Calculations on InB₃N₄ (P3m1) with DFT-HSE06 yield a cell volume per atom of 7.9 Å³ per atom. With DFT-PBEsol, we obtain for Sr2InAu3Ge4 (P-4m2) a cell volume per atom of 21.7 Å³ per atom. With MACE-MPA-0 (machine-learned potential), we obtain for Rh₄WMg₃ (I4/mmm) a cell volume per atom of 14.9 Å³ per atom. Calculations on Ag2Al (P21/m) with DFT-r2SCAN yield a cell volume per atom of 16.6 Å³ per atom. Calculations on germania (C2/m) with MACE-MPA-0 (machine-learned potential) yield a cell volume per atom of 10.3 Å³ per atom. Experimentally, GeO2 (P42/mnm) has a volume of 9.22 Å³/atom (diffraction). Calculations on AlInCu₂Te₄ (I4̄) with r2SCAN+D4 yield a cell volume per atom of 28.5 Å³ per atom. With SevenNet-0 (machine-learned potential), we obtain for AuPd₄W (Pmmm) a cell volume per atom of 15.8 Å³ per atom. Calculations on Y3NiCu2Al3 (P-62m) with DFT-PBEsol yield a cell volume per atom of 18.3 Å³ per atom.